DFT results

[GFN1-xTB (tight binding)] silicon carbide in #164 (remark: doubtful: it relaxed to a cell whose proportions differ from the given one's by over 8%): volume = 11.8 Å³/atom [measured: SiC (24-layer polytype, R3m): volume = 10.37 Å³/atom (diffraction)]
[GGA-PBE] PdAu3 in #12, (100) in-plane biaxial strain of +2.4%: volume = 17.6 Å³/atom
[GGA-PBEsol] Ba2TiPbO6 in #123: volume = 14.2 Å³/atom
[LDA] CaBi2Pb in #123, under uniaxial strain of +1% in the [100] direction: volume = 28.5 Å³/atom
[GGA-PBEsol] Cd4HgTe5 in P3m1: volume = 34.3 Å³/atom
[GGA-PBE] InCrO3 in R3c: volume = 11.3 Å³/atom
[MACE-MPA-0 (machine-learned potential)] Mn2AlSb in #4, under uniaxial strain of +1% in the [001] direction: volume = 15.3 Å³/atom
[SevenNet-0 (machine-learned potential)] CdZnGeO4 in Imma: volume = 12.2 Å³/atom